orthorhombic NiGeS (space group Pbca) by r2SCAN+rVV10 => bulk modulus 128 GPa
hexagonal TcPaGe (space group P-62m) by DFT-r2SCAN => bulk modulus 173 GPa
hexagonal ZnCu (space group P-6m2) by r2SCAN+rVV10 => bulk modulus 138 GPa; vs observed: ZnCu (Pm-3m): bulk modulus = 116.2 GPa (from measured elastic constants)
monoclinic Rh2SrO4 (space group P2/c) by DFT-r2SCAN => bulk modulus 131 GPa